Simulation summary

Within PBEsol, Fe<sub>2</sub>Co<sub>2</sub>Pd<sub>5</sub>Au<sub>3</sub> intermetallic [Cm] is found to have a density ρ of 13.21 g/cm^3, an average nearest-neighbor distance of 2.614 angstrom, a unit cell dimension a of 7.648 angstrom, a length of lattice vector b of 7.726 angstrom, a lattice parameter c of 6.061 angstrom and a β angle of the conventional unit cell of 108.4 °.

B20 RuGe (+1.5% uniaxial strain along [001]) was studied in r2SCAN, where its density ρ equals 10.03 g/cm^3, its average nearest-neighbor distance equals 2.453 angstrom, its shortest center-to-vertex distance in the Ru coordination polyhedron equals 2.453 angstrom, its longest Ru bond length in the first coordination shell equals 2.985 angstrom and its ⟨ε<sub>⊥</sub>⟩ equals -0.541 %.

TiFe<sub>5</sub>Co<sub>3</sub> intermetallic [Imm2] was studied in r2SCAN (remark: doubtful), where its density ρ equals 7.798 g/cm^3, its average nearest-neighbor distance equals 2.450 angstrom, its unit cell dimension a equals 2.911 angstrom, its length of lattice vector b equals 8.529 angstrom, its lattice parameter c equals 8.644 angstrom and its average distance from the Fe site to its 12 nearest neighbors equals 2.613 angstrom.

Within PBEsol, Fe2AgGa3 [P4/mmm] (spins alternating (100) planes) is found to have a density ρ of 9.038 g/cm^3 and an average nearest-neighbor distance of 2.514 angstrom.

Within r2SCAN, HfTaO<sub>4</sub> (hafnium tantalum oxide) [P-42<sub>1</sub>m] is found to have a density ρ of 9.661 g/cm^3, an average nearest-neighbor distance of 2.036 angstrom, a unit cell dimension a of 4.845 angstrom, a lattice parameter c of 6.202 angstrom and an average distance from the Ta site to its 6 nearest neighbors of 2.037 angstrom.

FeRhNi6 [Fmmm] was studied in PBEsol, where its density ρ equals 9.654 g/cm^3, its average nearest-neighbor distance equals 2.455 angstrom, its unit cell dimension a equals 4.987 angstrom, its length of lattice vector b equals 7.083 angstrom, its lattice parameter c equals 9.952 angstrom and its average distance from the Fe site to its 12 nearest neighbors equals 2.500 angstrom.

Pb<sub>2</sub>BiNbO<sub>6</sub> (lead bismuth niobium oxide) [C2/m] was studied in r2SCAN, where its density ρ equals 8.962 g/cm^3, its average nearest-neighbor distance equals 2.130 angstrom, its unit cell dimension a equals 10.10 angstrom, its length of lattice vector b equals 5.888 angstrom, its lattice parameter c equals 6.134 angstrom and its β angle of the conventional unit cell equals 124.3 °.

Within r2SCAN, Tl<sub>4</sub>CsH<sub>5</sub> (thallium cesium hydride) [R-3m] is found to have a density ρ of 7.956 g/cm^3, an average nearest-neighbor distance of 2.509 angstrom, a unit cell dimension a of 3.768 angstrom, a lattice parameter c of 48.65 angstrom and an average distance from the Tl site to its 6 nearest neighbors of 2.721 angstrom.

Ti2VIr2CoAl2 [I-4] was studied in r2SCAN, where its density ρ equals 9.571 g/cm^3, its average nearest-neighbor distance equals 2.597 angstrom, its unit cell dimension a equals 6.023 angstrom and its lattice parameter c equals 12.32 angstrom.

CdNb2O6 [Pbcn] was studied in r2SCAN, where its density ρ equals 5.816 g/cm^3, its average nearest-neighbor distance equals 1.909 angstrom, its unit cell dimension a equals 14.86 angstrom, its length of lattice vector b equals 5.893 angstrom, its lattice parameter c equals 5.141 angstrom and its average distance from the Cd site to its 6 nearest neighbors equals 2.300 angstrom. In the lab, CdNb2O6 (Pbcn) shows a density of 5.93 g/cm³ (single crystal, 290 K) and a = 14.782 Å (powder X-ray diffraction, on the paper's own axes).

Zr<sub>3</sub>Zn<sub>4</sub>Si<sub>2</sub> (zirconium zinc silicide) [P-62m] was studied in r2SCAN, where its density ρ equals 6.633 g/cm^3, its average nearest-neighbor distance equals 2.615 angstrom, its unit cell dimension a equals 6.628 angstrom, its lattice parameter c equals 3.891 angstrom and its average distance from the Zr site to its 15 nearest neighbors equals 3.067 angstrom.

Cd<sub>8</sub>SeTe<sub>7</sub> [Pmm2] was studied in r2SCAN, where its density ρ equals 5.645 g/cm^3, its average nearest-neighbor distance equals 2.793 angstrom, its unit cell dimension a equals 4.607 angstrom, its length of lattice vector b equals 9.210 angstrom, its lattice parameter c equals 12.97 angstrom and its average distance from the Cd site to its 4 nearest neighbors equals 2.818 angstrom.

Within r2SCAN, PtO (platinum oxide) [Fm-3m] is found to have a density ρ of 14.57 g/cm^3, an average nearest-neighbor distance of 2.291 angstrom, a unit cell dimension a of 4.582 angstrom and a minimum distance from Pt to any other atom of 2.291 angstrom. Experiment gives PtO (tetragonal, P42/mmc) a density of 14.1 g/cm³ (298 K).

SiC [P3m1] was studied in r2SCAN, where its density ρ equals 3.222 g/cm^3, its average nearest-neighbor distance equals 1.885 angstrom, its unit cell dimension a equals 3.078 angstrom, its lattice parameter c equals 12.59 angstrom and its minimum distance from Si to any other atom equals 1.884 angstrom. Experiment gives SiC (phase not stated) a density of 3.17 g/cm³ (293 K).

ErRhIn<sub>5</sub> intermetallic [P4/mmm] was studied in PBEsol, where its density ρ equals 9.025 g/cm^3, its average nearest-neighbor distance equals 2.860 angstrom, its unit cell dimension a equals 4.580 angstrom, its lattice parameter c equals 7.406 angstrom and its average distance from the Er site to its 14 nearest neighbors equals 3.276 angstrom. When it is measured, a = 4.585, c = 7.377 Å (single crystal, single-crystal X-ray diffraction).

Within PBEsol, Mn<sub>3</sub>VRh<sub>4</sub> intermetallic [Im-3m] is found to have a density ρ of 9.720 g/cm^3, an average nearest-neighbor distance of 2.591 angstrom, a unit cell dimension a of 5.985 angstrom and an average distance from the Mn site to its 12 nearest neighbors of 2.725 angstrom.

Within r2SCAN, α-Ta2C [P-3m1] is found to have a density ρ of 14.99 g/cm^3, an average nearest-neighbor distance of 2.189 angstrom, a unit cell dimension a of 3.110 angstrom, a lattice parameter c of 4.943 angstrom and an average distance from the Ta site to its 3 nearest neighbors of 2.189 angstrom. In experiments on it, the density is 15.1 g/cm³ (298 K) and a = 3.091 Å (α, hexagonal).

KCdFBrCl [P1] was studied in r2SCAN, where its density ρ equals 3.490 g/cm^3, its average nearest-neighbor distance equals 2.455 angstrom, its unit cell dimension a equals 8.089 angstrom, its length of lattice vector b equals 8.431 angstrom and its lattice parameter c equals 9.762 angstrom.

RuZr5N5 [C2/m] was studied in r2SCAN, where its density ρ equals 7.388 g/cm^3, its average nearest-neighbor distance equals 2.213 angstrom, its unit cell dimension a equals 10.06 angstrom, its length of lattice vector b equals 4.618 angstrom, its lattice parameter c equals 6.418 angstrom and its β angle of the conventional unit cell equals 109.0 °.

Within PBEsol, MgCd<sub>2</sub>Te<sub>3</sub> (magnesium cadmium telluride) [C222] (C222 order with 27% unlike pairs) is found to have a density ρ of 5.822 g/cm^3, an average nearest-neighbor distance of 2.824 angstrom, a unit cell dimension a of 4.497 angstrom, a length of lattice vector b of 7.766 angstrom and a lattice parameter c of 20.65 angstrom.

CaSnCd<sub>2</sub>O<sub>4</sub> (calcium tin cadmium oxide) [Aem2] was studied in PBEsol, where its density ρ equals 6.630 g/cm^3, its average nearest-neighbor distance equals 2.214 angstrom, its unit cell dimension a equals 9.304 angstrom, its length of lattice vector b equals 7.072 angstrom and its lattice parameter c equals 6.816 angstrom.

Rb<sub>3</sub>Nb<sub>2</sub>S<sub>11</sub> (rubidium niobium sulfide) [C2/c] was studied in PBEsol, where its density ρ equals 3.014 g/cm^3, its average nearest-neighbor distance equals 2.352 angstrom, its unit cell dimension a equals 35.77 angstrom, its length of lattice vector b equals 8.038 angstrom, its lattice parameter c equals 12.34 angstrom and its β angle of the conventional unit cell equals 99.02 °.

Within r2SCAN, HfCuSiP [P4/nmm] is found to have a density ρ of 8.416 g/cm^3, an average nearest-neighbor distance of 2.504 angstrom, a unit cell dimension a of 3.548 angstrom, a lattice parameter c of 9.438 angstrom and an average distance from the Hf site to its 12 nearest neighbors of 2.864 angstrom.

Cd<sub>4</sub>SeSPo<sub>2</sub> [Ama2] was studied in HSE06, where its density ρ equals 6.268 g/cm^3, its average nearest-neighbor distance equals 2.661 angstrom, its unit cell dimension a equals 9.034 angstrom, its length of lattice vector b equals 9.048 angstrom and its lattice parameter c equals 12.69 angstrom.